| Formula | Space group | Case | Method | Remark | Result | measured |
|---|---|---|---|---|---|---|
| Cr1 O12 W3 | Cm, no. 8 | at p = 10 GPa | rev-vdW-DF2 | doubtful | directionally averaged hole effective mass (harmonic mean) 1.570 m_e | - |
| C4 Si3 Zr1 | Amm2, no. 38 | with the lattice vectors of TiSi3C4 | PBEsol | - | G_Hill 76.28 GPa; E_Hill 207.2 GPa; Poisson's ratio (Voigt–Reuss–Hill average) 0.358; longitudinal acoustic velocity (polycrystalline average) 9.036 km/s; isotropic aggregate V_S 4.248 km/s | - |
| Ga1 Pt1 V1 | Cmcm, no. 63 | -4.5% [010] uniaxial strain, lateral dimensions fixed | HSE06 | - | density of states N(E) averaged over approximately E_F ± 0.4 eV 0.284 states/eV per atom; maximum atom-resolved spin moment 2.159 μB; E(ε) − E(0) 31.69 meV/atom; uniaxial stress σ (positive in tension) -16.39 GPa | - |
| BaZrPbO5 | C2/c | +0.5% biaxial strain in the (100) plane | MACE-MPA-0 (machine-learned potential) | - | E(ε) − E(0) 0.478 meV/atom; average in-plane stress (tensile positive) 0.874 GPa | - |
| Ba2 Mn1 O3 | P-3m1, no. 164 | - | r2SCAN | - | formation enthalpy -2.32 eV atom⁻¹ | - |
| benzene | Pbca, no. 61 | ε_biax = +0.75% in the (010) plane | MN12-SX | - | theoretical band-gap energy 5.21 eV | unstrained C6H6 (Pbca): band gap = 7.6 eV (lower end of the quoted range of measured gaps) |
| trizinc dinitride | Fmmm, no. 69 | -3.6% [001] uniaxial strain, lateral dimensions fixed | HSE06 | doubtful | theoretical band-gap energy 0.41 eV | Zn3N2 (cubic, Ia-3): band gap = 1.23 eV (film) |
| Ni3 S4 Zn1 | P-43m, no. 215 | - | PBEsol | - | Poisson's ratio (Voigt–Reuss–Hill average) 0.298; longitudinal acoustic velocity (polycrystalline average) 4.170 km/s; isotropic aggregate V_S 2.235 km/s; Debye characteristic temperature from elastic data 296.2 K | - |
| Fe3 O9 Sc1 Sr2 | P-3m1, no. 164 | - | PBEsol | - | formation enthalpy -2.10 eV atom⁻¹ | - |
| Ni2 Pt7 | Fmmm, no. 69 | - | HSE06 | doubtful | volume 14.5 Å3/atom | - |
| Ba2Al2O5 | P4/mmm | at 10 GPa | rigid-ion Morse (force field) | - | volume 12.5 Å3/atom | - |
| As1 Sb2 Te1 | C2/m, no. 12 | shear strain of +3% between the [010] and [100] directions | CHGNet 0.3.0 (machine-learned potential) | doubtful | E(ε) − E(0) -15.82 meV/atom; shearing stress -0.120 GPa | - |
| caesium silver bismuth chloride | P4/mmm, no. 123 | ordering with P4/mmm symmetry, 33% of pairs unlike | optB88-vdW | - | theoretical band-gap energy 0.00 eV | Cs2AgBiCl6 (Fm-3m): optical gap = 2.5 eV (from a Tauc plot for an indirect gap, at an unstated temperature, by diffuse reflectance, on a single crystal) |
| B4 Cu2 Mo1 | Immm, no. 71 | uniaxial strain ε = +0.75% along [010] | PBEsol | - | density of states N(E) averaged over approximately E_F ± 0.2 eV 0.561 states/eV per atom; E(ε) − E(0) 0.323 meV/atom; uniaxial stress σ (positive in tension) 1.733 GPa | - |
| Co2 Ir1 W1 | Cmcm, no. 63 | ε_biax = -0.8% in the (010) plane | PBEsol | - | total magnetic moment per atom 0.12 Bohr magnetons per atom | - |
| Co3 Fe3 Pd2 | P4mm, no. 99 | - | r2SCAN | - | total magnetic moment per atom 1.86 Bohr magnetons per atom | - |
| Al1 Pt1 V1 | P63/mmc, no. 194 | - | PBEsol+DMFT | - | maximum PM-phase persistent d-shell moment 1.731 μB; instantaneous d-shell moment (maximum over sites) 2.468 μB; effective mass enhancement 2.883 | - |
| Al1 Mo5 Ni6 | Immm, no. 71 | - | HSE03 | - | theoretical band-gap energy 0.00 eV | - |
| Ag5 Sb1 Te4 | C2/m, no. 12 | - | PET-MAD-S 1.6 (machine-learned potential) | - | K_0 42 GPa | - |
| Cr1 Ru1 Ta2 | Fm-3m, no. 225 | - | r2SCAN+SOC | - | density of states N(E) averaged over approximately E_F ± 0.2 eV 0.233 states/eV per atom | - |
| IrSeF | P3m1 | - | LDA | - | volume 15.5 Å3/atom | - |
| LaLiCdAs2 | P3m1 | - | mTASK | - | m_e* 0.61 m_e | - |
| Ag1 Ge2 Li1 | P-6m2, no. 187 | - | HSE12 | - | theoretical band-gap energy 0.53 eV | - |
| Pd3Co2In2 | C2/m | -3% biaxial strain in the (100) plane | PET-OMat-S (machine-learned potential) | - | E(ε) − E(0) 11.78 meV/atom; average in-plane stress (tensile positive) -4.346 GPa | - |
| Fe3 Nb2 Ni1 | R-3m, no. 166 | ferromagnetic alignment | WC | - | density of states N(E) averaged over approximately E_F ± 0.2 eV 0.984 states/eV per atom; spin polarization around the Fermi energy 21.09 %; maximum atom-resolved spin moment 1.187 μB | - |
| CdNbF6 | Fm-3m | - | LDA | - | lowest optical-branch frequency at the BZ center (negative for an imaginary mode) -60.19 cm^-1 | - |
| Cd3 S1 Se4 Zn2 | Imm2, no. 44 | - | PBEsol | - | K_0 59 GPa | - |
| La2Li3AlSn4 | P-4m2 | - | PBEsol | - | R(589 nm) 52.39 %; n at 589 nm 3.951; imaginary part of the refractive index at 589 nm 2.947; n at 193 nm 0.725; imaginary part of the refractive index at 193 nm 2.083 | - |
| Ag2 Mn2 Ni1 O6 | R3, no. 146 | - | HSE06 | - | maximum atom-resolved spin moment 2.982 μB | - |
| InGaAl5P7 | R3m | - | PET-OMat-S (machine-learned potential) | - | G_Hill 44.62 GPa; E_Hill 112.3 GPa; elastic constant C11 144.3 GPa; elastic constant C12 48.20 GPa; elastic constant C13 39.18 GPa; elastic constant C33 157.3 GPa | - |
| K2I3Br | C2/m | - | r2SCAN | - | formation enthalpy -1.25 eV atom⁻¹ | - |
| Ga6AlP6Sb | R3m | - | r2SCAN | - | volume 21.4 Å3/atom | - |